Simulation summary

1. ordered CdSe0.5Te0.5 (R3m): SevenNet-l3i5 (machine-learned potential) atomic volume 33.1 Å^3/atom
2. Ba2TiPbO6 (P4/mmm), at 2.5 GPa: PBE cell parameter a 4.169 Å, cell length c 8.289 Å, theoretical density 7.213 g/cc, average nearest-neighbor distance 2.192 Å, shortest Pb–neighbor distance in the first coordination shell 2.084 Å, longest center-to-vertex distance in the Pb coordination polyhedron 2.219 Å
3. selenium (P3_121), -3% biaxial strain in the (0001) plane: r2SCAN+D3(BJ) (remark: doubtful: it relaxed to a cell whose proportions differ from the given one's by over 8%) theoretical min. direct gap 0.889 eV; vs measured: unstrained Se (P3221): smallest direct gap = 1.95 eV (at an unstated temperature)
4. zirconium nitride (P6_3/mmc): revTPSS (remark: doubtful) Fermi velocity averaged over the Fermi surface 4.776 10⁵ m/s
5. SnGaSbSe4, atomically thin sheet: HSE06 (remark: doubtful) E_vac − E_CBM 4.44 eV
6. NiGeC (F-43m): PBE ΔE_f 1.05 eV atom⁻¹
7. AgCuAl6 (P4/mmm): EAM (force field) K_0 104 GPa
8. GeMo2SnTe6 (R3): rev-vdW-DF2 N(E) within ~0.2 eV of E_F 0.458 states/eV per atom, spin polarization near the Fermi level 72.37 %, maximum local spin moment 1.884 μB
9. Sr2ZrRuO6 (I4/m), +2.4% biaxial strain in the (001) plane: MACE-MPA-0 (machine-learned potential) E(ε) − E(0) 12.20 meV per atom, mean biaxial stress (tension positive) 5.926 GPa
10. Bi2Sc2SeTe5, atomically thin sheet: HSE03 theoretical energy band gap 1.50 eV
11. aluminum oxychloride (Pmmn), -2% uniaxial strain along [100]: PBE+D3(BJ) lowest zone-center optical phonon frequency (negative if imaginary) 122.2 cm^-1
12. Ba2BiSbO6 (P4/mmm): r2SCAN N(E) within ~0.2 eV of E_F 0.136 states/eV per atom
13. Mg5ZnSe6 (C2/m): LDA atomic volume 19.8 Å^3/atom
14. Ag3Ti3CrO8 (R-3m): PBE+U magnetic moment 0.20 Bohr magnetons per atom
15. ZrTi3Se8 (C222): PBE N(E) within ~0.4 eV of E_F 0.401 states/eV per atom
16. ScAgSe2 (P2_12_12_1), on the lattice of LuAgSe2: PBEsol harmonic mean of the directional hole effective masses 0.477 mₑ
17. ordered AlP0.5Sb0.5 (P3m1): HSE03 theoretical min. direct gap 0.687 eV
18. HfWN2 (Imm2): PET-OMat-S (machine-learned potential) K_0 301 GPa
19. Fe3NiB2 (Cmcm): rSCAN magnetic moment 1.20 Bohr magnetons per atom
20. CaSnZn2O4 (C2/m): SevenNet-l3i5 (machine-learned potential) lowest zone-center optical phonon frequency (negative if imaginary) -175.3 cm^-1
21. Sr2ScFeO5 (Ima2): PBE+U theoretical gap between occupied and unoccupied bands at the sampled k-points (may overestimate the band gap, reported as 0 below 0.1 eV) 2.78 eV
22. ZrTi6N7 (R-3m), +1.5% uniaxial strain along [1-100]: GFN1-xTB (tight binding) E(ε) − E(0) 2.222 meV per atom, σ (uniaxial, tension positive) 4.515 GPa
23. Sn2Cd6Se5Te3 (Pm): rVV10 N(E) within ~0.4 eV of E_F 0.139 states/eV per atom
24. Ge2PBr, sheet, +1% biaxial strain in its plane: PET-OMAD-S (machine-learned potential) E(ε) − E(0) 1.067 meV per atom, mean normal membrane stress (tension positive) 0.789 N/m